First-principles data

Ag3AuIn8 in Ibam
functional: r2SCAN
density: 8.881 g/cm³
mean distance to the nearest neighbour: 2.915 Å
lattice constant a: 9.642 Å
lattice constant b: 11.59 Å
lattice constant c: 9.630 Å

cubic inverse perovskite Ca3GeO, under biaxial strain of +2% in the (001) plane
functional: PET-OMAD-S (machine-learned potential)
volume: 21.0 Å³/atom
measured: unstrained Ca3GeO (Pm-3m): volume = 21.14 Å³/atom (diffraction)

triclinic PdS6Br2 in P-1
functional: rev-vdW-DF2
formation energy: -0.27 eV/atom

tetragonal KCsH2I4 in I422
functional: HSE06
calculated band gap: 4.65 eV

orthorhombic Ga6Co5V in Immm, under biaxial strain of +3% in the (010) plane
functional: PBEsol
net magnetic moment: 0.25 μB/atom

tetragonal AlNi2Hf2As in I-42d, uniaxial strain ∥ [001]: +2%
functional: DD-r²SCANH
calculated band gap: 0.81 eV

WNi2Si2 in I4/mmm
functional: SevenNet-l3i5 (machine-learned potential)
remark: doubtful: the cell is unstable against strain in DFT
elastic constant C11: 174.5 GPa
elastic constant C12: 344.0 GPa
elastic constant C13: 195.4 GPa
elastic constant C33: 342.6 GPa
elastic constant C44: 3.48 GPa

alpha-cristobalite SiO2, sheared by +2.25% between the [001] and [100] axes
functional: r2SCAN
mean electron effective mass: 0.53 m_e
measured: SiO2 (amorphous): electron mass = 0.5 m_e (film, tunnelling effective mass, thermally grown thin oxide, Fowler-Nordheim tunnelling)

cubic LiCu3 in Pm-3m
functional: PBEsol
volume: 11.6 Å³/atom

monoclinic Co7Ni3 in C2/m
functional: SOGGA11
net magnetic moment: 1.30 μB/atom

tetragonal CsLi2ICl2 in I-42m
functional: PBEsol
lowest optical phonon at the zone centre (negative if imaginary): 35.40 cm⁻¹
mean electronic relative permittivity: 3.017
long-wavelength refractive index (mean over directions): 1.737
birefringence (extraordinary less ordinary index): -0.001

rhombohedral Ag3GeF7 in R3m, constrained to the Ag3TiF7 lattice
functional: HSE06
remark: doubtful
hole mass (harmonic mean over directions): 3.328 m_e

B20 AlPt, uniaxial strain ∥ [110]: +1%
functional: HSE06
calculated band gap: 0.00 eV
measured: unstrained AlPt (P213): band gap = 0 eV (a metal, no gap)

SiGe in P4322
functional: HSE06
lattice constant a: 5.547 Å
lattice constant c: 5.546 Å
density: 3.920 g/cm³
mean distance to the nearest neighbour: 2.384 Å

monoclinic SnTaHfSe6 in Cm
functional: r²SCAN+D3(BJ)
volume: 24.8 Å³/atom

LiLa2RuO6 in P21/c, +2.4% biaxial strain in the (001) plane
functional: PBEsol
net magnetic moment: 0.30 μB/atom